Benchmark for Y4TiO4Se4 (C2/m)

Band gap. Calculations give 1.19 eV with HSE and 0.64 eV with r²SCAN. Measurements give 0.32 eV (polycrystal, transport gap).